With PBEsol, we obtain for stishovite (silica) in P4_2/mnm a volume of 7.9 Å3/atom. When it is measured, the volume is 7.75 Å³/atom (diffraction).

With PBE, we obtain for a (010) slab of ordered HgSe0.5Te0.5 in Pmc2_1 (t_film = 7.7 Å) a calculated lowest direct bandgap of 0.509 eV.

With SevenNet-l3i5 (machine-learned potential), we obtain for a (010) slab of Bi4PO4Cl in C2/m (t_film = 5.8 Å) a surface formation energy of 0.45 J m⁻².

With MACE-MPA-0 (machine-learned potential), we obtain for MgInGaSnN4 in Pm a Hill-averaged shear modulus GH of 61.64 GPa, a Young's modulus E in the Hill approximation of 158.8 GPa, a highest Γ-point phonon frequency of the simulation cell of 629.5 1/cm and a mixing enthalpy with respect to Pm MgGa2SnN4 and Pm MgIn2SnN4 of -4.989 meV per atom.